Simulation summary

Task: estimate the HSE06+D3 result for trigonal PtSnZrSe6 (space group #156) (+3% biaxial strain parallel to (0001)).
Answer: εzz (z normal to the (0001) plane) -3.059 %

Q: What does HSE06+D3 give for monoclinic hafnium triselenide (space group #11) (uniaxial ε_[100] = +2%, ε⊥ = 0)?
A: The mean nearest-neighbour (NN) spacing is 2.518 Å, the shortest Se–neighbor distance in the first coordination shell is 2.343 Å and the distance from Se to its farthest first-shell neighbor is 2.899 Å.

Q: What does PBEsol+DMFT give for monoclinic GaCoPt (space group #12)?
A: The maximum dynamically screened moment of a d shell in the paramagnetic state is 1.119 μ_B, the max. instantaneous d moment is 1.670 μ_B and the mass enhancement m*/m is 2.696.

Q: What does DFT-PBEsol give for DyAuPb (space group F-43m)?
A: The average volume per atom is 25.9 Å³/atom.
Measurements on it find a volume of 25.38 Å³/atom (diffraction).

Q: What does PBEsol+U give for CuTa2O6 (space group P42/mnm)?
A: The total magnetic moment per atom is 0.11 μ_B/atom.

Task: estimate the MACE-MPA-0 (machine-learned potential) result for Sc2MnNi2 (space group Immm) (remark: not the ground state).
Answer: lowest zone-center optical phonon frequency (negative if imaginary) 128.1 cm-1

Task: estimate the SOGGA result for monoclinic MoV2O8 (space group #12) (external pressure of 8 GPa).
Answer: near-Fermi-level density of states (DOS, window half-width ≈ 0.4 eV) 0.152 states/eV per atom

Q: What does DFT-r2SCAN give for monoclinic Ga2CaSr2As4 (space group #12)?
A: The cell parameter a is 15.67 Å, the lattice parameter b is 4.114 Å, the length of lattice vector c is 7.478 Å, the mass density is 4.764 g/cm^3, the mean nearest-neighbour (NN) spacing is 2.675 Å and the lattice angle β of the conventional cell is 108.9 deg.

Task: estimate the vdW-DF-cx result for B2 cadmium oxide (external pressure of 12 GPa).
Answer: average volume per atom 11.3 Å³/atom
In experiments on CdO (Fm-3m) at ambient pressure, the volume is 12.94 Å³/atom (diffraction).

Task: estimate the N12-SX result for trigonal Y2AsSb (space group #156).
Answer: theoretical band gap 0.00 eV

Task: estimate the DFT-PBEsol result for monoclinic Pt3Fe8Co (space group #10).
Answer: average volume per atom 12.3 Å³/atom

Task: estimate the DFT-PBEsol result for orthorhombic BiLi9Sb2 (space group #71) (under biaxial strain of +1.5% in the (001) plane, other dimensions fixed) (remark: doubtful).
Answer: electron effective mass 0.36 m₀

Q: What does rMS-RPBEl give for L12 Ni3Fe (space group Pm-3m) (+4.5% biaxial strain in the (111) plane, other dimensions held) (remark: doubtful)?
A: The mean carrier speed at the Fermi energy is 3.396 10⁵ m/s.

Task: estimate the DFT-r2SCAN result for wolframite-type magnesium tungstate.
Answer: electron effective mass 2.33 m₀

Q: What does DFT (LDA) give for orthorhombic In4Cu4Se7S (space group #44) (-3.6% [010] uniaxial strain)?
A: The theoretical band gap is 0.00 eV.

Task: estimate the MS2 result for orthorhombic Zr2HfGeO8 (space group #65) (remark: doubtful: it includes the strain energy of another functional's geometry).
Answer: E_f -3.11 eV per atom